Calculated properties

Zr3TiSe8 in R-3m | r2SCAN+D3(BJ) | density 5.204 g/cm³ | mean distance to the nearest neighbour 2.623 Å | lattice constant a 7.465 Å | lattice constant c 18.91 Å | mean distance from the Se site to its 3 nearest neighbours 2.656 Å
CsLiSnBr4Cl2 in No. 5, (001) plane strained biaxially by -2% | PET-MAD-S 1.6 (machine-learned potential) | energy relative to the unstrained cell 2.360 meV/atom | mean in-plane stress, positive in tension -0.555 GPa
WAlO4 in Cmmm, +2.4% biaxial strain in the (010) plane | PBEsol | volume 10.3 Å³/atom; vs lab value: unstrained WAlO4 (C2/m): volume 9.78 Å³/atom (diffraction)
LaTi2Si2C in No. 123, in the LaV2Si2C lattice | r2SCAN | density of states within about 0.2 eV of the Fermi level 0.370 states/eV per atom
MgCd3Te4 in No. 25, +1.2% shear deformation between [001] and [010] | TASK | theoretical smallest direct gap 2.407 eV
Ca3ZnO4 in Pm | rigid-ion Morse (force field) (remark: without LO-TO splitting) | highest zone-center phonon frequency 600 cm-1
hexagonal FeGe in P6/mmm | rev-vdW-DF2 | net magnetic moment 0.69 μB/atom; vs lab value: FeGe (cubic B20, P213): saturation moment per atom 0.5 μB
Sc4InAlN6 in No. 38 | r2SCAN+rVV10 (remark: doubtful: it includes the strain energy of another functional's geometry) | formation energy -1.69 eV/atom
HfSeTe in No. 216 | LDA | volume 26.5 Å³/atom
Hg4Se3S in No. 38, at a pressure of 1 GPa | PBEsol | volume 28.9 Å³/atom
FePd2Pt in No. 123 | HSE06 | net magnetic moment 1.21 μB/atom
WTa2Mo3 in No. 35 | LDA (VWN) | density of states within about 0.2 eV of the Fermi level 0.563 states/eV per atom
Pt2Si2S5O in No. 8 | MACE-MPA-0 (machine-learned potential) (remark: doubtful: it includes the strain energy of another functional's geometry) | formation energy -0.74 eV/atom
Ni2AgGa2 in No. 164 | HSE06 | formation energy -0.14 eV/atom
Cu3CdZn2O6 in No. 156 | SevenNet-l3i5 (machine-learned potential) | volume 12.8 Å³/atom
Y3Sc2GaN6 in No. 123 | HLE17 | hole mass (harmonic mean over directions) 0.381 m_e
Au3Li in No. 123 | r2SCAN | formation energy -0.27 eV/atom
Sn3Ge8Pb in No. 156 | r2SCAN | lowest optical phonon at the zone centre (negative if imaginary) 27.29 cm⁻¹
MgZn3Se2Te2 in No. 38 | PET-OMAD-S (machine-learned potential) | lowest optical phonon at the zone centre (negative if imaginary) 41.36 cm⁻¹
TlZnInI2Br4 in No. 5 | rev-vdW-DF2 | hole mass (harmonic mean over directions) 0.852 m_e | shear modulus (Hill average) 5.78 GPa | Young's modulus (Hill average) 15.78 GPa | Poisson's ratio (Hill average) 0.364 | longitudinal speed of sound in a polycrystal 2.327 km/s
Cd5S4Se in R3m, at 2 GPa | PET-OMat-S (machine-learned potential) | volume 25.9 Å³/atom
SrNiSeO6 in No. 149 | r2SCAN+rVV10 | mean electron effective mass 2.28 m_e
CdGaSbTe in R3m, +0.75% biaxial strain in the (0001) plane | LDA | volume 30.5 Å³/atom
TaNbPd10 in No. 12 | HSE06 | theoretical band gap 0.00 eV